formula & symmetry & system & method & volume [Å³/atom] & measured \\
\hline
monoclinic ordered In0.8Al0.2As & Cm & uniaxially strained by -1.5% along [010] & PET-OMAD-S (machine-learned potential) & 26.9 & - \\
rock salt zirconium carbide & Fm-3m & - & DFT (PBE) & 13.1 & volume = 12.98 Å³/atom (298 K, diffraction) \\
trigonal HfTa & P-3m1 & - & DFT (r2SCAN) & 20.2 & - \\
SbI3 & P-31m & - & PET-OMat-S+D3(BJ) (machine-learned potential) & 40.7 & SbI3 (R-3): volume = 42.20 Å³/atom (diffraction) \\
cubic CsGeI3 & Pm-3m & - & DFT (r2SCAN) & 41.7 & CsGeI3 (R3m): volume = 42.79 Å³/atom (293 K, diffraction) \\
monoclinic CoGePtSi & Pm & (100) biaxial strain, ε = +1.5% & DFT (PBEsol) & 14.0 & - \\
YLuSi2O7 & C2 & -1.6% uniaxial strain along [001] & PET-MAD-S 1.6 (machine-learned potential) & 12.7 & - \\
cubic AsCu6Pt & Fm-3m & - & DFT (r2SCAN) & 12.7 & - \\
GaBSb2 & P3m1 & - & RPBE & 24.4 & - \\
cubic LiPd3 & Pm-3m & - & revPBE & 15.0 & - \\
wurtzite zinc selenide & - & - & PBE+D3(BJ) & 22.7 & volume = 22.39 Å³/atom (diffraction) \\
monoclinic CSW & C2/m & 5 GPa & DFT (PBE) & 11.7 & - \\
orthorhombic Mo3Ti2V3 & Pmm2 & - & DFT (PBE) & 15.1 & - \\
MnFeCoNi5 & Pmm2 & - & MACE-MPA-0 (machine-learned potential) & 11.3 & - \\
cubic ordered Rb0.5K0.5Cu & Fm-3m & 2 GPa & DFT (PBE) & 29.2 & - \\
rhombohedral AlGa2InSb4 & R3m & uniaxially strained by -1.5% along [0001] & DFT (r2SCAN) & 30.3 & - \\
FeCoSi4 & R-3m & at 5 GPa & rev-vdW-DF2 & 12.6 & - \\
hexagonal AgAsBe & P6_3/mmc & - & revPBE & 17.5 & - \\
monoclinic Cd2MgO4Zn & Pm & (001) biaxial strain, ε = +2.4% & DFT (PBEsol) & 14.0 & - \\
MgZn3S2Se2 & Amm2 & - & DFT (PBEsol) & 21.6 & - \\
double perovskite Ba2CoMoO6 & - & 4.5 GPa & DFT (PBE) & 12.9 & Ba2CoMoO6 (Fm-3m) at ambient pressure: volume = 13.22 Å³/atom (diffraction) \\
tetragonal SiS2 & I-42d & -0.8% biaxial strain in the (001) plane & PET-OMAD-S (machine-learned potential) & 21.6 & unstrained SiS2 (I-42d): volume = 21.34 Å³/atom (diffraction) \\
In2PAs & P-4m2 & - & DFT (LDA) & 26.1 & - \\
rhombohedral In3O6Sc & R32 & R32 configuration, 50% heteroatomic pairs & SevenNet-l3i5+D3(BJ) (machine-learned potential) & 12.7 & - \\
rhombohedral MgO5Sn4 & R3m & - & DFT (PBE) & 19.5 & - \\
rhombohedral scandium aluminate & R-3c & - & DFT (PBE) & 9.7 & ScAlO3 (Pnma): volume = 9.30 Å³/atom (293 K, diffraction) \\
GaAl2PAs2 & P3m1 & - & DFT (PBE) & 22.7 & - \\
cubic CN3Zr4 & Pm-3m & - & DFT (PBE) & 12.4 & - \\
trigonal ordered Sn0.25Si0.75O2 & P3 & - & DFT (PBE) & 17.9 & - \\
trigonal Ga8SSe5Te2 & P3m1 & uniaxially strained by -1% along [11-20] & PBE+D3(BJ) & 25.4 & - \\
trigonal CGe3 & P3m1 & uniaxially strained by -2.4% along [11-20] & GFN1-xTB (tight binding) & 18.3 & - \\
tetragonal NSeZr2 & P4/mmm & - & DFT (PBE) & 16.6 & - \\